* corundum-type Mg4Ta2O9 (P-3c1): r2SCAN, at 300 K with vibrations phonon-corrected volume V at 300 K from the r2SCAN meta-GGA 10.90 Å3/atom; vs experiment: volume 10.82 Å³/atom (diffraction)
* Sc5GeS5 (C2/m): r2SCAN, at 300 K with vibrations phonon-corrected volume V at 300 K from the r2SCAN meta-GGA 20.10 Å3/atom
* BaGe4O9 (P321): r2SCAN, at 300 K with vibrations phonon-corrected volume V at 300 K from the r2SCAN meta-GGA 13.43 Å3/atom; vs experiment: BaGe4O9 (P3): volume 13.17 Å³/atom (diffraction)
* TiV2C2 (Immm): r2SCAN, at 300 K with vibrations phonon-corrected volume V at 300 K from the r2SCAN meta-GGA 11.15 Å3/atom